* La2O2Te [I4/mmm, no. 139], Sb_Te: the study of a defect (r2SCAN, along one configuration coordinate) full width at half maximum of the defect emission at 300 K 0.36 eV, defect Huang-Rhys factor S 18.3
* La8RuTa7O31N [P1, no. 1]: r²SCAN shear modulus 66 GPa, E 170 GPa
* Ag2CdSnSe2S2(110) slab [Pc, no. 7]: r2SCAN+rVV10 E_surf 0.4 J/m²
* Sc6Co2Ga [Immm]: r²SCAN (remark: the magnetic order is undecided) largest atom-resolved magnetic moment 0.69 μB, μ_0M 0.00 T, magnitude of the spin polarisation of the Fermi-level density of states 1 %, energetic preference for ferromagnetism over the lowest-lying alternative ordering 2 meV per magnetic atom
* BiSbO2F2 [Pnma, no. 62]: r2SCAN+rVV10 net magnetization 0.0 Bohr magnetons per atom
* Gd8V7O24 [P-1, no. 2]: r²SCAN (remark: the magnetic order is undecided) μ_0M 1.21 T, energetic preference for ferromagnetism over the lowest-lying alternative ordering -16 meV per magnetic atom
* RbSc13Ti6S32 [P2/m, no. 10]: PBEsol K_0 21 GPa
* Rh4Zr3Te4 [P-43m, no. 215]: r²SCAN calculated VBM–CBM gap 1.1 eV
* ZnMnF4 [P21/c]: r2SCAN+U largest atom-resolved magnetic moment 4.28 μB, μ_0M 0.00 T, energetic preference for ferromagnetism over the lowest-lying alternative ordering -7 meV per magnetic atom
* Ta3Si4N9 [P-6m2]: r²SCAN cell volume per atom 11 Å3/atom
* Zr3Sn7O20 [P2/m]: the study of doping limits (r2SCAN, against HSE06's band edges) n-type doping limit below the conduction band minimum -1.29 eV
* BeGe20Si10N40 [Pm, no. 6]: r²SCAN E_compound − E_competing phases 45 meV per atom
* AlVO3 [R-3]: r2SCAN+U+rVV10 formation energy from the elements -2.9 eV per atom
* SmNiO3 [R-3, no. 148]: r2SCAN+U K_0 187 GPa; vs expt.: SmNiO3 (Pnma): bulk modulus = 167 GPa (powder, synchrotron XRD in a diamond anvil cell)
* Li2Pd3Be2 [I4/mmm, no. 139]: r²SCAN cell volume per atom 13 Å3/atom
* CdZnTe2 [P-4m2], Sb on Te's site: the study of a defect (r2SCAN+rVV10, against HSE06's band edges, with one trapped carrier's self-interaction removed) mid-gap defect formation energy in the most favourable chemical-potential limit 0.45 eV